Calculated properties

Q: What does r2SCAN give for Pd₂CuH₃ (R3m, No. 160)?
A: The mean atomic volume is 8.9 Å³ per atom.

Q: What does r2SCAN+rVV10 give for Lu2SiCl2 (R-3m)?
A: The mean atomic volume is 24.4 Å³ per atom.

Task: estimate the r2SCAN+rVV10 result for AgHgSBr (Pmma, No. 51).
Answer: mean atomic volume 26.1 Å³ per atom
In the lab, it shows a volume of 26.49 Å³/atom (diffraction).

Q: What does r2SCAN+rVV10 give for ScZrRe (I4mm, No. 107)?
A: The mean atomic volume is 20.3 Å³ per atom.

Task: estimate the r2SCAN result for CsHfF₅ (Amm2, No. 38).
Answer: mean atomic volume 18.1 Å³ per atom

Q: What does HSE06+D3 give for NaCuZn₃Te₄ (P6₃mc, No. 186)?
A: The mean atomic volume is 25.1 Å³ per atom.

Task: estimate the r2SCAN+rVV10 result for PbNb₂CCl₂ (P3̄m1, No. 164).
Answer: mean atomic volume 20.1 Å³ per atom

Task: estimate the r2SCAN+rVV10 result for Ba4Bi2O (I4/mmm).
Answer: mean atomic volume 36.9 Å³ per atom

Task: estimate the r2SCAN result for UV₂O₈ (Cmm2, No. 35).
Answer: mean atomic volume 12.9 Å³ per atom
Measurements on UV2O8 (Pnma) find a volume of 15.90 Å³/atom (diffraction).

Q: What does r2SCAN give for CrVO4-type AlPO₄?
A: The mean atomic volume is 9.7 Å³ per atom.
Experiment gives AlPO4 (P3121) a volume of 12.86 Å³/atom (diffraction).

Task: estimate the LDA result for KTaMoO₆ (R3m, No. 160).
Answer: mean atomic volume 12.9 Å³ per atom

Task: estimate the r2SCAN result for hexagonal close-packed Mo.
Answer: mean atomic volume 16.0 Å³ per atom
When Mo (Im-3m) is measured, the volume is 15.58 Å³/atom (diffraction).

Task: estimate the r2SCAN+rVV10 result for Y2C2BrF (C2/m).
Answer: mean atomic volume 17.6 Å³ per atom

Task: estimate the r2SCAN result for KZn(CO₃)F (P6̄, No. 174).
Answer: mean atomic volume 12.9 Å³ per atom
In experiments on KZn(CO3)F (P-6c2), the volume is 13.02 Å³/atom (293 K, diffraction).

Q: What does HSE06 give for CrS (Pbcm)?
A: The mean atomic volume is 16.9 Å³ per atom.
In the lab, CrS (P63/mmc) shows a volume of 14.81 Å³/atom (diffraction).

Task: estimate the r2SCAN result for LiMg₂In₂ (I4/mmm, No. 139).
Answer: mean atomic volume 21.7 Å³ per atom

Q: What does r2SCAN give for ZrHg (P4/mmm, No. 123)?
A: The mean atomic volume is 21.4 Å³ per atom.
As measured, ZrHg (P4/mmm) has a volume of 20.65 Å³/atom (diffraction).

Task: estimate the r2SCAN result for ZrMo₂C (I4/mmm, No. 139).
Answer: mean atomic volume 14.8 Å³ per atom

Q: What does r2SCAN give for HfNiSi (Pnma, No. 62)?
A: The mean atomic volume is 14.4 Å³ per atom.

Q: What does r2SCAN give for CsKLa₂O₄ (Pm, No. 6)?
A: The mean atomic volume is 20.2 Å³ per atom.

Task: estimate the r2SCAN result for AgBiS₂ (P4/nmm, No. 129).
Answer: mean atomic volume 24.7 Å³ per atom
As measured, AgBiS2 (P-3m1) has a volume of 22.79 Å³/atom (diffraction).

Task: estimate the r2SCAN+rVV10 result for Li₃GeS₃ (R3̄, No. 148).
Answer: mean atomic volume 18.2 Å³ per atom

Task: estimate the r2SCAN+rVV10 result for RhReAs₂Te₂ (Pc, No. 7).
Answer: mean atomic volume 20.2 Å³ per atom

Task: estimate the r2SCAN result for CuW₂N₃ (P6₃/mmc, No. 194).
Answer: mean atomic volume 10.8 Å³ per atom

Q: What does PBE give for CaPdSb (Pnma, No. 62)?
A: The mean atomic volume is 23.1 Å³ per atom.

Task: estimate the r2SCAN+rVV10 result for RbIBr2 (P21/m).
Answer: mean atomic volume 37.7 Å³ per atom

Task: estimate the r2SCAN result for TiPN₃ (C2/m, No. 12).
Answer: mean atomic volume 9.8 Å³ per atom

Q: What does r2SCAN give for ZrTiAl₄ (R3̄m, No. 166)?
A: The mean atomic volume is 16.8 Å³ per atom.

Task: estimate the r2SCAN+rVV10 result for K₃HgZn₂Sb₃ (Cmcm, No. 63).
Answer: mean atomic volume 31.4 Å³ per atom

Task: estimate the r2SCAN result for Hf₃S₄ (Pm3̄m, No. 221).
Answer: mean atomic volume 19.0 Å³ per atom

Task: estimate the r2SCAN+rVV10 result for La₃Ge₂Cl₃ (C2/m, No. 12).
Answer: mean atomic volume 27.7 Å³ per atom

Q: What does HSE06 give for Cd₆PtO₈ (Fm3̄m, No. 225)?
A: The mean atomic volume is 13.5 Å³ per atom.